DFT results

HSE06@PBE predicts that the (100) surface of Li2CaGeO4 (I-42m) (5.1 Å film) has an E_vac − E_VBM of 8.27 eV. rSCAN predicts that Ti2Co3GeSi3 (Amm2) (remark: doubtful: it includes the strain energy of another functional's geometry) has an E_f of -0.36 eV per atom. HSE06@PBE predicts that the (001) facet of monoclinic silver carbonate (9.8 Å thick film) has a calculated lowest direct bandgap of 2.617 eV. PBEsol gives orthorhombic TiSiGe (F222, orthorhombic) a density of states within about 0.4 eV of the Fermi energy of 0.354 states/eV per atom. r²SCAN predicts that rock-salt calcium sulfide has a mean atomic volume of 23.2 Å3/atom. Experimentally, CaS (Fm-3m) has a volume of 23.03 Å³/atom (diffraction). MACE-MPA-0 (machine-learned potential) predicts that the (10-11) surface of PdCo2Si6 (P-3m1) (12.4 Å film) has a surface formation energy of 1.21 J m-2. HSE06@PBE gives a freestanding sheet of monoclinic ZrHfS4 (C2/m, monoclinic) (1-layer) an EA of 4.82 eV. PBEsol predicts that triclinic GaIn5As2P4 (P1, triclinic) has a mass density of 5.021 g/cc, a mean NN distance of 2.483 Å, an a-axis length of 6.801 Å, a cell length b of 7.174 Å, a unit-cell parameter c of 7.175 Å and a mean interatomic distance between gallium and its 4 nearest neighbouring atoms of 2.398 Å. RPBE predicts that O substituting for N in willemite-II Si3N4 (I-43d) (1 in 16) (remark: doubtful: it includes the strain energy of another functional's geometry) has a substitutional energy of 1.18 eV. PBE gives the (11-20) facet of trigonal VWHfC3 (P3m1, trigonal) (7.8 Å thick film) a surface formation energy of 2.79 J m-2. r²SCAN gives the (11-20) facet of rhombohedral IGZO (InGaZnO4) (R3m, rhombohedral) (6.7 Å thick film) a surface formation energy of 1.21 J m-2. PBEsol gives orthorhombic TaTiSi4 (Amm2, orthorhombic) an a-axis length of 3.575 Å, a cell length b of 3.529 Å, a unit-cell parameter c of 13.56 Å, a mass density of 6.622 g/cc, a mean NN distance of 2.503 Å and a minimum nearest-neighbour distance of 2.411 Å. WC gives the (111) facet of fcc gold (16.5 Å thick film) a surface formation energy of 0.98 J m-2. Measurements on Au (Fm-3m) find a mean surface energy of 1.35 J/m² (solid-vapor). r²SCAN predicts that monoclinic Cd2ZnMgO4 (Pm, monoclinic) has a hole effective mass m_h* harmonically averaged over directions of 0.594 m_0 and an enthalpy of mixing ΔH_mix from the Pm end members MgZn3O4 and MgCd3O4 of -2.174 meV atom⁻¹. LDA gives rhombohedral TiSi4C5 (R3m, rhombohedral) (remark: doubtful: it includes the strain energy of another functional's geometry) an E_f of -0.17 eV per atom. PBEsol gives the Ge(Sn) defect (next to 3 Au and 3 Cu) in trigonal Sn4Cu3Au (P-3m1, trigonal) (6.25% Ge-doped) an a-axis length of 4.156 Å, a unit-cell parameter c of 10.21 Å, an average bond length at the dopant site (6 nearest neighbors) of 2.660 Å and an atomic volume change ΔΩ/Ω_0 of -1.005 %. WC gives the (11-20) facet of rhombohedral CdSiN2 (R3m, rhombohedral) (7.8 Å thick film) a calculated lowest direct bandgap of 0.586 eV. PBE+D3(BJ) gives a sheet of VSnS3Se (P21/m) (2 layers) a cleaving energy of 0.39 J m-2. PBEsol predicts that monoclinic W3Ge2Si4 (C2/m, monoclinic) has a lowest optical phonon frequency at Γ (imaginary shown as negative) of 144.6 1/cm. LDA gives the (110) facet of orthorhombic Ga2MnTi (Pmmm, orthorhombic) (8.8 Å thick film) a workfunction of 4.45 eV. LDA gives the Te(I) defect in a sheet of NbS2I2 (8.33% Te-doped) an E_vac − E_VBM of 5.57 eV. r²SCAN predicts that the V(N)^0 defect (site 2 of 3) in rhombohedral Ti4HfN5 (R-3m, rhombohedral) (40-atom cell, chemical potentials of the pure elements) (remark: doubtful) has a ΔE_f of 3.23 eV. PET-OMat-S+D3(BJ) (machine-learned potential) predicts that the Li(Na) defect in rhombohedral sodium lanthanum oxide (NaLaO2) (R-3m, rhombohedral) (1 out of 7) has a substitutional energy of -0.04 eV. PBE predicts that the (110) surface of WGeSi (I4mm) (6.9 Å film) has a density of states within about 0.2 eV of the Fermi energy of 0.667 states/eV per atom. LAK predicts that a freestanding sheet of orthorhombic silver nitrite (AgNO2) (Imm2, orthorhombic) (5 ML) has an EA of 5.55 eV. PBE gives the V(Zn)^0 defect (site 3 of 3) in trigonal ZnMgO2 (P3m1, trigonal) (periodic cell with 36 atoms) (remark: doubtful: the moment doesn't fit the electron count, so bands are partly filled on this k-mesh) a total spin moment per cell of 1.834 μ_B and a maximum spin magnetic moment on a single atom of 0.348 μ_B. PW91 predicts that a neutral Ru-on-Ir antisite in TiRuIrAl (P4mm) (32-atom cell, from the pure elements) (remark: doubtful: it includes the strain energy of another functional's geometry) has a ΔE_f of 0.00 eV. r2SCAN+rVV10 predicts that the As(P) defect (6-fold site) in hexagonal CrTiP (P-62m, hexagonal) (16.7% As-doped) has a density of states within about 0.4 eV of the Fermi energy of 0.605 states/eV per atom. SCAN gives FeB-type zirconium monosilicide (-1.6% biaxial strain in the (001) plane) a density of states within about 0.4 eV of the Fermi energy of 0.278 states/eV per atom. vdW-DF predicts that PtPdSi2 (Pmc21) (remark: doubtful: it includes the strain energy of another functional's geometry) has an E_f of -0.39 eV per atom. LDA gives a film with its surfaces parallel to the (001) planes of molybdenum digermanide (MoGe2) (thickness ≈ 12 Å, Si substituted for the outermost Ge) a calculated bandgap energy of 0.00 eV. r2SCAN+rVV10 gives a freestanding sheet of tetragonal PbMgO2 (P4mm, tetragonal) (2 ML) (remark: doubtful: the cell may not be fully relaxed) an EA of 2.09 eV.